Simulation summary

With AMSET (r2SCAN's bands fitted to HSE06's, with spin-orbit coupling), we obtain for the copper zinc gallium sulfide CuZn2GaS4 (No. 82) (temperature: 300, bands: hse06, carriers: holes, doping: 19) a p-type Seebeck coefficient S (10¹⁹ cm⁻³, 300 K, AMSET) of 375 uV/K, a peak thermoelectric power factor (PF) for holes calculated with AMSET at 300 K of 25.8 μW/(cm K²) and a dimensionless figure of merit at 300 K, optimized over hole concentration, for an assumed phonon thermal conductivity of 0.45.

With DD-r2SCANH with spin-orbit coupling, we obtain for ordered Ga0.5Al0.5N (No. 31) a calculated electronic band gap of 4.78 eV.

With DFT-r2SCAN, we obtain for SrGeH (No. 63) a line resistivity at 8 nm linewidth and 300 K (square cross-section, r2SCAN) of 34.1 μΩ cm.

Calculations on Li2HgSn intermetallic (No. 225) with r2SCAN+rVV10 yield a formation energy from the elements of -0.35 eV per atom.

Calculations on KNa(NO2)2 (No. 12) (compare: mixture) with LDA against the same mixture yield a formation energy with respect to competing phases (LDA) of 47 meV per atom.

With r2SCAN, for the best-conducting or the mean polarisation, we obtain for Mg3NiZnSn3 intermetallic (No. 8) a lowest plasmon energy (best-conducting or mean polarization) of 13.35 eV.

Calculations on zinc-blende AlP with DFT-r2SCAN yield a calculated Kane energy at the minimum direct band gap of 16.56 eV.

With DFT-r2SCAN, we obtain for LiIr4Pt2Cu (P3m1) a magnetization M of 0.00 μ_B/atom.

Calculations on the tantalum nickel hydride TaNiH3 (No. 63) with DFT-r2SCAN yield a magnetization M of 0.00 μ_B/atom.

Calculations on Zr2PdSb3 (P-4m2) with DFT-r2SCAN yield an unscreened plasma frequency ωp from the r²SCAN functional of 3.82 eV, a line resistivity at 8 nm linewidth and 300 K (square cross-section, r2SCAN) of 48.7 μΩ cm, a Ziman resistivity ρe-ph at T = 77 K (r²SCAN) of 7.62 μΩ cm, a temperature coefficient of the phonon-limited resistivity at 300 K in r2SCAN of 0.35 % per K, a Drude mean free time of electrons at 300 K from the r2SCAN functional of 8.3 fs and a resistivity anisotropy ρ_max/ρ_min (r2SCAN) of 7.86.

Calculations on the potassium zinc phosphide KZn4P3 (No. 166) with DFT-HSE06 yield a calculated electronic band gap of 1.20 eV.

Experimentally, ZrNCl (R-3m) has a smallest direct gap of 3.4 eV (at an unstated temperature, by optical absorption). Calculations on β-ZrNCl with DFT-HSE06 yield a calculated smallest direct band-gap energy Eg,dir of 3.19 eV.

With r2SCAN+rVV10, we obtain for Sc2NCl2 (No. 164) a minimum plasma frequency over polarization directions of 0.54 eV, a solar absorption efficiency of a flat surface of 63 %, a LSPR quality factor −ε′/ε″ (λ = 633 nm) of 0.00 and a reflectivity at 633 nm of 17 %.

Calculations on the barium copper scandium telluride BaCuScTe3 (No. 63) (temperature: 300) with Boltzmann equation in PET-OMAD, on a structure that the potential relaxed and DFT didn't yield a relative coherence contribution to the lattice thermal conductivity at 300 K (BTE, machine-learned potential) of 10 %, a four-phonon scattering rate normalized to the total rate for heat-carrying phonons at 300 K (BTE with MLP force constants) of 13 % and a Λ at κ_cum/κL = 0.5 (MLP-based phonon BTE, 300 K) of 11.5 nm.

With DFT-PBEsol, we obtain for Ga2SnSiS6 (No. 1) an average volume per atom of 22.6 Å³/atom.

With DFT-r2SCAN, we obtain for the lutetium chromium boride LuCrB4 (No. 55) an αV/3 at 300 K (r2SCAN, full QHA) of 6.0 ppm/K and a r²SCAN fraction of the positive part of CTE(300 K) compensated by modes with γi < 0 of 0.0 %.